Simulation summary

ErRh3B2 (P6/mmm) by DFT-PBE -> G 109.2 GPa, Young's modulus 280 GPa
InTaS2 (P63/mmc) by r2SCAN+rVV10 -> heat of formation -0.98 eV per atom
NaBa3TaO6 (R-3c) by r2SCANh -> calculated lowest direct bandgap 4.71 eV, bandgap calculated with spin–orbit coupling (SOC) 4.71 eV, density 6.50 g/cm3, decomposition energy ΔEd (compound minus competing phases) -70 meV per atom
Hf2TaO6Br (Cmcm) by r2SCAN+rVV10 -> calculated VBM–CBM gap 1.86 eV
BiSbSi2Se6 (R3) by rev-vdW-DF2 -> density 5.31 g/cm3, decomposition energy ΔEd (compound minus competing phases) -11 meV per atom
KSnF5 (Cmcm) by DFT-PBE -> calculated VBM–CBM gap 4.43 eV
CuGa2AsTe2 (I-4m2) by DFT-HSE06 -> calculated VBM–CBM gap 0.86 eV
LiBiO2 (Cc) by r2SCAN+rVV10 -> heat of formation -1.54 eV per atom
FeF4 (Cmcm) by r2SCAN+U -> magnetic moment 0.00 μ_B/atom
Th3C2S2 (R-3m) by r2SCAN+rVV10 -> volume per atom 23.3 Å^3/atom
double perovskite Cs2NaScBr6 (Fm-3m) by DFT-r2SCAN -> heat of formation -2.03 eV per atom
olivine Mg2SiO4, gap: G0W0 by the Bethe-Salpeter equation (on r2SCAN's bands) -> BSE binding energy of the lowest singlet exciton 0.751 eV, splitting between the lowest singlet and the lowest bright exciton 500 meV, energy of the first non-dark singlet exciton relative to the lowest singlet 500 meV, energy of the lowest singlet exciton relative to the lowest triplet 100.4 meV
Mn9Pd10Pb (P4/m) by DFT-r2SCAN -> heat of formation -0.47 eV per atom
Ti3BeBO (Cmcm) by DFT-PBE -> magnetic moment 0.00 μ_B/atom
BiCdO2Br (Cmcm) by DFT-r2SCAN -> heat of formation -1.23 eV per atom
AcBr3 (P63/m) by DFT-r2SCAN -> volume per atom 34.2 Å^3/atom [experiment: volume = 33.06 Å³/atom (diffraction)]
La2Mo3O12 (C222) by DFT-PBE -> heat of formation -2.48 eV per atom [experiment: La2Mo3O12 (monoclinic, C2/c): formation enthalpy = -4324 kJ/mol]
Ti3Ru2PdSb3 (Imm2) by DFT-r2SCAN -> heat of formation -0.67 eV per atom
Pd2GeS4 (P4/nmm) by r2SCAN+rVV10 -> volume per atom 21.9 Å^3/atom
PtBr4 (Fdd2) by r2SCAN+rVV10 -> heat of formation -0.20 eV per atom [experiment: PtBr4 (Pbca): formation enthalpy = -38 kcal/mol (298 K)]
HgIn2Te4 (I-42m) by r2SCAN+rVV10 -> G 15 GPa, Young's modulus 39 GPa
ScCoH6 (C2/m) by PBEsol, harmonic -> lowest Γ-point optical phonon frequency (PBEsol, negative if imaginary) 77 cm⁻¹, GGA-PBEsol frequency of the top Gamma-point phonon excluding the LO shift 1969 cm⁻¹, PBEsol frequency of the softest cell-doubling mode (negative values denote imaginary modes) 34 cm⁻¹, most negative phonon frequency (PBEsol, 0 if no imaginary modes) 0 cm⁻¹, highest phonon frequency calculated with PBEsol 1973 cm⁻¹, average phonon frequency (PBEsol) 876 cm⁻¹
KTiVO5 (Pmn21) by r2SCAN+rVV10 -> density 3.26 g/cm3, E_coh 5.93 eV per atom
LaI3 (Pmmn) by DFT-r2SCAN -> density 4.64 g/cm3, E_coh 3.69 eV per atom [experiment: LaI3 (Cmcm): cohesive energy = 3.67 eV per atom (heats of formation); LaI3 (orthorhombic, Cmcm): density = 5.6 g/cm³ (298 K)]